DFT results

1. diamond-cubic germanium(110) surface, H-passivated thin film, t = 6.0 Å: SCAN VBM depth below vacuum 4.77 eV
2. hafnium titanate (HfTiO₄) in P2₁/m, (010) surface plane, 5.8 Å thick: MACE-MPA-0+D3(BJ) (machine-learned potential) (remark: doubtful) surface formation energy 0.51 J/m²
3. Zr₄TiC₅ in C2/m, neutral Zr monovacancy (site 1 of 2), pure-element reservoirs, 30-atom supercell: DFT (PBE) (remark: doubtful: it includes the strain energy of another functional's geometry) formation energy 8.95 eV
4. CoNiSi₄(100) surface in C2/m, 18.5 Å thick: MACE-MPA-0 (machine-learned potential) surface formation energy 1.34 J/m²
5. MgAg₂Cd in Fm3̄m, neutral antisite Cd on the Mg sublattice, pure-element reservoirs, 32-atom supercell: PET-OMAD-S (machine-learned potential) formation energy 0.47 eV
6. Ga₃InN₄ in Cm: HSE06@PBE computed band-gap energy 1.95 eV; vs experiment: Ga3InN4 (alloy, P63mc): band gap = 2.55 eV (film, 105 nm, 295 K, optical transmission)
7. InGa₃As₃Sb(010) surface in Cm, 10.4 Å thick: r2SCAN meta-GGA electron affinity 4.12 eV
8. SnGeS2 in Cm: PET-OMat-S (machine-learned potential) average volume per atom 23.4 Å³/atom
9. zirconium silicate (ZrSiO₄) in Imm2, neutral O monovacancy (site 2 of 4), pure-element reservoirs, 36-atom supercell: r2SCAN meta-GGA (remark: doubtful: it includes the strain energy of another functional's geometry) formation energy 5.68 eV
10. Hg₂PBr(112̄0) surface in R3m, 8.6 Å thick: DFT (PBE) VBM depth below vacuum 5.27 eV
11. Sn₃Si₅ in P4̄3m: WC formation energy from the elements 0.14 eV per atom
12. cobalt (Co), (001)-oriented slab, film thickness ~14 Å: LDA (VWN) net magnetization 1.61 μ_B/atom